DFT results

We ran N12 on monoclinic Ga₂Au₂Te₃Se [C2] ((001) in-plane biaxial strain of -3.6%) and found that its strain energy per atom is 18.01 meV/atom and its avg. in-plane stress (+ = tension) is -2.783 GPa. We ran DFT (r2SCAN) on tetragonal tin silicide (Sn₃Si₇) [I4̄m2] (uniaxially strained by +3% along [110]) and found that its mean atomic volume is 24 A^3/atom. When MgCdZn2Te2S2 [Cm] is calculated with DD-RSH-CAM, the calculated band gap is 2.5 eV. When cubic Ti-In-Pb compound Ti₆InPb [Pm3̄] is calculated with DFT (r2SCAN), the ΔE_f is -0.2 eV per atom. We ran HISS on tetragonal LaSbO₄ [I4₁/a] and found that its calculated lowest direct bandgap is 5.836 eV, its hole conductivity effective mass (directional harmonic mean) is 1.165 mₑ, its Voigt–Reuss–Hill shear modulus is 50.42 GPa, its Hill Young's modulus E_H is 133.9 GPa, its stiffness matrix element C11 is 218.3 GPa and its stiffness matrix element C12 is 120.1 GPa. When tetragonal barium lanthanum copper germanide (BaLaCu₂Ge₂) [P4mm] is calculated with DFT (PBEsol), the mean atomic volume is 23 A^3/atom. We ran DFT (PBEsol) on rhombohedral cesium potassium zinc phosphide (Cs₂K₂ZnP₂) [R3̄m] (remark: without LO-TO splitting) and found that its ω_max(Γ) is 410 cm-1. We ran PET-OMat-S (machine-learned potential) on VGeO4 [I-4] and found that its stiffness matrix element C44 is 8.82 GPa, its isotropic Poisson ratio (VRH) is 0.265, its isotropic aggregate V_P is 3.276 km/s, its aggregate shear-wave velocity V_S is 1.852 km/s and its elastic Debye temperature θ_D is 229.2 K. We ran HSE06+D3 on monoclinic lithium yttrium chloride (LiYCl₄) [C2/m] (uniaxially strained by -1% along [010]) and found that its unit-cell parameter a is 13.78 Å, its cell length b is 3.873 Å, its c-axis length is 6.625 Å, its calculated density is 2.560 g/cm3, its avg. NN distance r_NN is 2.607 Å and its shortest Li–neighbor distance in the first coordination shell is 2.584 Å. We ran v2-sregTM on tetragonal Hf-Nb-Ru compound Hf₃Nb₅Ru₄ [I4/mmm] (uniaxially strained by -1% along [001]) and found that its mean density of states in a window of roughly ±0.4 eV centred on E_F is 0.780 states/eV per atom. When orthorhombic V-Fe-Ir-Pt compound VFeIrPt [Pmmm] is calculated with DFT (r2SCAN) (remark: doubtful), the ΔE_f is -0.5 eV per atom. Experimentally, K2S (Fm-3m) has a volume of 33.65 Å³/atom (diffraction). We ran DFT (r2SCAN) on antifluorite K₂S and found that its mean atomic volume is 34 A^3/atom.